Computed values

Q: What does PBEsol give for Na substituting for Li in chalcopyrite LiInTe2 (I-42d) (1 in 8)?
A: The theoretical largest E_g near the Fermi energy is 1.431 eV and the theoretical HOMO-LUMO energy gap ΔE_HL is 1.431 eV.
Experiment gives undoped LiInTe2 (chalcopyrite, I-42d) a band gap of 1.46 eV.

Task: estimate the LDA result for HfTaTe4 (P2/m).
Answer: near-Fermi-level density of states (DOS, window half-width ≈ 0.2 eV) 0.502 states/eV per atom

Q: What does RPBE give for Nb substituting for Ta in Hf2TaWC3 (R3m) (1 in 4) (remark: doubtful: it includes the strain energy of another functional's geometry)?
A: The substitution energy is 0.18 eV.

Q: What does LAK give for PdIrTi₂Si₄ (Pm, monoclinic)?
A: The near-Fermi-level density of states (DOS, window half-width ≈ 0.4 eV) is 0.491 states/eV per atom.

Task: estimate the r²SCAN result for O substituting for N (site 2 of 4) in Ge2SiN4 (P21/m) (6.25% O).
Answer: lattice parameter a 7.908 angstrom, cell parameter along the b axis 3.030 angstrom, unit cell dimension c 7.948 angstrom, doped-site bond distance d_avg, averaged over the 3 nearest neighbours 1.903 angstrom and relative change in mean atomic volume 1.538 %

Task: estimate the HSE06 result for Ge₂BiSbTe₅(0 1 0) (Cm, monoclinic) (9.1-Å-thick slab) (remark: doubtful).
Answer: theoretical minimum vertical band gap 0.499 eV

Task: estimate the PBEsol result for a two-dimensional crystal of BiSbTe₃.
Answer: lattice parameter a 4.287 angstrom, cell parameter along the b axis 7.439 angstrom, average nearest-neighbour interatomic distance 3.035 angstrom, vertical distance between the top and bottom atoms 7.421 angstrom and mean bond length at the Bi site for 6-fold coordination 3.129 angstrom

Task: estimate the optB88-vdW result for the Va_{Se}× defect in VSeO₄ (P2₁/c, monoclinic) (48-atom supercell).
Answer: total spin magnetic moment of the cell 4 Bohr magnetons and maximum atom-resolved spin moment 0.907 Bohr magnetons

Q: What does PBE give for the Se_{Cl} defect in rock-salt sodium chloride (1 of 16 replaced)?
A: The substitution energy is 3.47 eV.

Q: What does r²SCAN give for the v_{N}× defect (site 3 of 6) in ordered Ga₀.₅Al₀.₅B₂N₃ (P3m1, trigonal) (48-atom supercell)?
A: The total spin magnetic moment of the cell is 1 Bohr magnetons and the maximum atom-resolved spin moment is 0.127 Bohr magnetons.

Q: What does LDA give for the (001) surface of TiO2(B) (C2/m) (6.3 Å film)?
A: The electron affinity is 4.87 eV.
In the lab, TiO2 (phase not stated) shows an electron affinity of 4 eV.

Q: What does PBEsol give for GdB₁₂ (gadolinium dodecaboride) (Fm3̄m, cubic)?
A: The lattice parameter a is 7.474 angstrom, the volumetric mass density is 4.566 g/cc, the average nearest-neighbour interatomic distance is 1.800 angstrom and the smallest interatomic separation is 1.718 angstrom.
As measured, it has a = 7.524 Å (UB12 type, powder, synthesised under high pressure) and a density of 4.475 g/cm³ (cubic, theoretical density).

Task: estimate the PBE result for ordered TaAs₀.₅P₀.₅ (Pc, monoclinic).
Answer: volumetric mass density 11.61 g/cc, average nearest-neighbour interatomic distance 2.561 angstrom, lattice parameter a 4.813 angstrom, cell parameter along the b axis 4.812 angstrom, unit cell dimension c 6.260 angstrom and lattice angle β of the conventional cell 112.6 degrees

Q: What does SevenNet-l3i5+D3(BJ) (machine-learned potential) give for the v_{As}× defect (site 2 of 4) in In₃As₂Sb (P3m1, trigonal) (relative to the pure elements, supercell of 36 atoms)?
A: The defect formation enthalpy ΔH_f is 1.93 eV.

Q: What does PBEsol give for the C_{N} defect (next to 4 Ge) in ordered Sn₀.₅Ge₂.₅N₄ (R3̄m, rhombohedral) (1 of 16 replaced) (remark: doubtful)?
A: The total spin magnetic moment of the cell is 0.120 Bohr magnetons and the maximum atom-resolved spin moment is 0.034 Bohr magnetons.

Q: What does r²SCAN give for a two-dimensional crystal of Bi₅SbTe₉?
A: The lattice parameter a is 4.382 angstrom, the cell parameter along the b axis is 11.62 angstrom and the vertical distance between the top and bottom atoms is 7.543 angstrom.

Q: What does SCAN give for the (0001) surface of TaMo4 (R-3m) (18.2 Å film)?
A: The near-Fermi-level density of states (DOS, window half-width ≈ 0.2 eV) is 0.615 states/eV per atom.

Task: estimate the PBE result for Sn₄Au₄Sc₃Lu (P4̄3m, cubic).
Answer: mean atomic volume 23.4 Å^3/atom

Task: estimate the LDA result for Bi₂O₂Se (bismuth oxyselenide) (I4/mmm, tetragonal).
Answer: mean atomic volume 18.3 Å^3/atom
Measurements on it find a volume of 18.49 Å³/atom (diffraction).

Q: What does LDA give for Sb substituting for Se in InGaSSe (R3m) (1 in 7) (remark: doubtful: it includes the strain energy of another functional's geometry)?
A: The substitution energy is 1.63 eV.

Q: What does PBEsol give for ordered InAl₀.₅Ga₀.₅O₃ (R3, rhombohedral)?
A: The average electron effective mass is 0.22 m₀.

Q: What does PBE+D3(BJ) give for BiInCs₂Br₄Cl₂ (I4/mmm, tetragonal) (remark: doubtful: it includes the strain energy of another functional's geometry)?
A: The energy of mixing ΔE_mix (reference states: Cs₂InBiCl₆ and Cs₂InBiBr₆, both in space group Fm3̄m) is 1.661 meV atom⁻¹.

Q: What does PET-OMAD-S (machine-learned potential) give for CdPb₄Te₅ (I4/m, tetragonal)?
A: The frequency of the lowest Γ-point optical mode (negative values denote imaginary frequencies) is -32.65 cm⁻¹.

Task: estimate the PBEsol result for a neutral vanadium antisite on the Ta site in TaVC₂ (P4/mmm, tetragonal) (32-atom supercell).
Answer: mean outward displacement of first-shell atoms from the defect site -0.043 angstrom and maximum displacement of a host atom from its unrelaxed position 0.072 angstrom